Simulation summary

Formula; Space group; Case; Method; Result; observed
monoclinic CuGaSSe; Cc; at 8 GPa; r²SCANh; theoretical band gap 2.08 eV; CuGaSSe (I-42d) at ambient pressure: band gap 2.08 eV (experimental value quoted from Samanta)
rhombohedral Ga5AlAs6; R3; -; PBE; m_h* (harmonic average over directions) 0.078 m0; -
orthorhombic Cd2MnO4; Fmmm; at 7.5 GPa; r2SCAN; largest on-site spin moment 2.664 μ_B; -
rhombohedral LaCuAsCl; R3m; -; PBEsol0; theoretical band gap 3.39 eV; -
L12 CoPd3; -; at 4 GPa; EAM (force field); atomic volume 13.7 Å3/atom; -
tetragonal CsTlIBr; P4/mmm; -; PBE; theoretical band gap 2.83 eV; -
rhombohedral LiYPCl; R3m; under biaxial strain of +0.75% in the (0001) plane; PBE+D3(BJ); ε_zz (z normal to the (0001) plane) -0.484 %; -
orthorhombic SiGe; Imm2; -; PET-OMAD-S (machine-learned potential); atomic volume 22.4 Å3/atom; -
Ruddlesden-Popper Ba2PbO4; I4/mmm; at 10 GPa; PBE; "unit-cell parameter a 4.237 Å; c-axis length 13.13 Å; calculated density 7.693 g/cm3; mean nearest-neighbor separation 2.238 Å; minimum first-shell coordination distance d_min of O 2.118 Å; maximum first-shell bond length around oxygen 2.159 Å"; "Ba2PbO4 (K2NiF4 type, I4/mmm) at ambient pressure: a = 4.296, c = 13.3 Å; Ba2PbO4 (tetragonal, I4/mmm) at ambient pressure: density 7.34 g/cm³"
rhombohedral InBP2; R3m; at 4.5 GPa; PET-OMAD-S (machine-learned potential); atomic volume 16.9 Å3/atom; -
rhombohedral La2WTe6; R-3; at 1.5 GPa; PBE; atomic volume 30.3 Å3/atom; -
cubic Ba2SnTiO6; Fm-3m; +2% biaxial strain parallel to (001), zero out-of-plane strain; PBE; "mean nearest-neighbor separation 2.209 Å; minimum first-shell coordination distance d_min of Ti 1.992 Å; maximum first-shell bond length around titanium 2.037 Å"; -